Computed values

| crystal | space group | case | theory | remark | result | measured |
|---|---|---|---|---|---|---|
| NiTi2V | P4/mmm | - | DFT (PBEsol) | - | ρ_calc 6.198 g cm⁻³; mean nearest-neighbour (NN) spacing 2.609 Å; unit-cell edge length a 3.004 Å; lattice constant c 6.096 Å; ⟨d_NN⟩ (V site, 14-fold coordination) 2.794 Å | - |
| HfO3Zn | R3c | - | MACE-MPA-0 (machine-learned potential) | doubtful | volume 12.1 Å^3/atom | - |
| Hg3Zn2S5 | R3m | - | DFT (LDA) | doubtful: it includes the strain energy of another functional's geometry | E_f -0.46 eV/atom | - |
| BeTlAlSe4 | I-4 | - | BEEF-vdW | - | lowest zone-centre optic mode frequency (negative when imaginary) 62.80 1/cm | - |
| Cu2MnSe2SiTe2 | Fmm2 | - | DFT (PBEsol) | - | E_f -0.14 eV/atom | - |
| 2H-ScCuO2 | P63/mmc | +1% uniaxial strain along [0001] | DFT (PBEsol) | - | volume 12.6 Å^3/atom | unstrained ScCuO2 (P63/mmc): volume 12.78 Å³/atom (200 K, diffraction) |
| Cu2GeS2Se | Imm2 | - | hybrid DFT (HSE06) | - | volume 19.7 Å^3/atom | - |
| CsTiO6I | P312 | -1% biaxial strain in the (0001) plane | r2SCAN+D3(BJ) | - | theoretical bandgap 2.67 eV | - |
| AgK2O4P | I-42m | - | DFT (PBEsol) | - | lowest zone-centre optic mode frequency (negative when imaginary) 52.52 1/cm; average ε_∞ 2.971; orientationally averaged refractive index in the long-wavelength limit 1.724; linear birefringence (e-ray index minus o-ray index) -0.106 | - |
| C3SiTaTi | Imm2 | - | SevenNet-l3i5 (machine-learned potential) | without LO-TO splitting | highest optical phonon frequency at Γ 684 1/cm | - |
| CsSe3YZn | Cmcm | in the CsYCdSe3 lattice | DFT (PBEsol) | - | theoretical smallest direct gap 2.123 eV | unstrained CsSe3YZn (Cmcm): band gap 2.29 eV ((001) face, optical) |
| AsSe3S2F | P1 | - | HSE06+D3(BJ) | - | volume 23.9 Å^3/atom | - |
| ordered Cs0.5K0.5Se0.5S0.5 | P3m1 | - | DFT (PBEsol) | - | arithmetic mean of the Voigt and Reuss shear moduli 8.10 GPa; Young's modulus (Voigt–Reuss–Hill average) 20.86 GPa; elastic modulus C11 30.36 GPa; elastic modulus C12 16.78 GPa; elastic modulus C13 10.00 GPa | - |
| CdSi2SrZn2 | P-3m1 | - | hybrid DFT (HSE06) | - | elastic modulus C33 68.46 GPa; elastic modulus C44 11.36 GPa; VRH Poisson's ratio 0.368; longitudinal sound velocity v_l (polycrystalline) 3.938 km/s; polycrystalline shear wave velocity 1.798 km/s; Debye temperature derived from elastic moduli 219.2 K | - |
| Cu2AlGaS2Se2 | C2 | - | hybrid DFT (HSE06) | - | volume 20.4 Å^3/atom | - |
| O4Sn3 | P2_1/c | - | DFT (LDA) | - | volume 15.6 Å^3/atom | - |
| Nd3SiN | Pm-3m | - | DFT (PBEsol) | - | magnetic moment per atom 2.16 μ_B/atom | - |
| HfSSe | P3m1 | 0.5 GPa | rVV10 | without LO-TO splitting | highest optical phonon frequency at Γ 311 1/cm | - |
| ordered HfGeSe0.75S0.25 | I4mm | - | DFT (PBEsol) | - | volume 18.0 Å^3/atom | - |
| Ca2O3Sr | Immm | - | r2SCAN+D4 | without LO-TO splitting | highest optical phonon frequency at Γ 544 1/cm | - |
| Ga3PdSr2 | Pmm2 | - | DFT (PBEsol) | doubtful: it relaxed to a cell whose proportions differ from the given one's by over 8%; without LO-TO splitting | highest optical phonon frequency at Γ 217 1/cm | - |
| ordered Sc0.75In0.25N | P-43m | - | RPA@r2SCAN | - | E_f -1.28 eV/atom | - |
| In2O7Si2 | C2/m | under uniaxial strain of +2% in the [001] direction | PET-MAD-S 1.6 (machine-learned potential) | - | lowest zone-centre optic mode frequency (negative when imaginary) 108.1 1/cm | - |
| Rb2KWS4 | I-42m | - | hybrid DFT (HSE06) | doubtful: the cell and its end members may not have kept one structure | energy of mixing ΔE_mix (reference states: K3WS4 and Rb3WS4, both in space group I-43m) 0.507 meV atom⁻¹ | - |